Computed values

With DFT-PBEsol, we obtain for monoclinic Si3CO8 [C2, no. 5] an average nearest-neighbor distance at the 4-coordinate C site of 1.391 angstrom. With MACE-MPA-0 (machine-learned potential), we obtain for cubic perovskite BaFeO3 (-0.5% biaxial strain in the (001) plane) a ΔE vs. the undeformed cell of 0.404 meV per atom and an average in-plane stress (σxx + σyy)/2 (tensile > 0) of -0.996 GPa. Calculations on PbCaZr2O6 [I-42m] with WC (remark: doubtful) yield a CBM effective mass of 0.50 m0. Calculations on trigonal CoCuAl [P3m1, no. 156] with DFT-PBEsol yield a DOS near EF (about ±0.2 eV) of 0.873 states/eV per atom, an average vF of 2.590 10⁵ m/s, a spin polarization around the Fermi energy of -43.04 %, a Voigt–Reuss–Hill shear modulus of 59.55 GPa, a Hill-averaged Young's modulus of 157.9 GPa and an elastic stiffness constant C11 of 245.4 GPa. With DFT-PBEsol, we obtain for tetragonal KMnP [P4/nmm, no. 129] (at 8 GPa) (remark: not the ground state) a DOS near EF (about ±0.2 eV) of 0.508 states/eV per atom, a spin polarization around the Fermi energy of -25.53 % and a largest atomic spin magnetic moment of 1.319 μ_B. In the lab, KMnP (P4/nmm) at ambient pressure shows an ordered moment of 3.96 μB (powder, for Mn, 12 K, neutron diffraction). Calculations on tetragonal Ge4Si [I-4m2, no. 119] with DFT-PBEsol yield an atomic volume of 22.7 Å3/atom. With DFT-r2SCAN, we obtain for trigonal lithium hexafluorostannate (Li2SnF6) [P-31m, no. 162] (+1% uniaxial strain along [11-20], other dimensions held) a CBM effective mass of 0.79 m0. With PET-OMat-S (machine-learned potential), we obtain for monoclinic HfWO4 [Pc, no. 7] an atomic volume of 11.7 Å3/atom. Calculations on cubic perovskite BaMoO3 (at 6 GPa) with DFT-PBEsol (remark: without LO-TO splitting) yield a highest phonon wavenumber at q = 0 (without LO–TO splitting) of 607 cm⁻¹. With DFT-PBE, we obtain for rhombohedral Ga5P2As2Sb [R3m, no. 160] a lattice constant a of 4.062 angstrom, a c of 49.86 angstrom, a crystallographic density Dx of 4.770 g/cm3, a mean nearest-neighbour distance of 2.448 angstrom, a shortest As–X distance (X in the first shell) of 2.486 angstrom and a longest center-to-vertex distance in the As coordination polyhedron of 2.491 angstrom. With DFT-PBEsol, we obtain for BeVMn [Ama2] (+1% biaxial strain in the (001) plane) a longest center-to-vertex distance in the Mn coordination polyhedron of 2.675 angstrom and a relative change in the (001) interplanar spacing of -0.717 %. With vdW-DF-cx, we obtain for cubic perovskite BTO (+1% uniaxial strain along [110], other dimensions held) a CBM effective mass of 0.57 m0. In experiments on unstrained BaTiO3 (phase not stated), the electron mass is 10 m_e (smallest effective mass, slightly oxygen-deficient).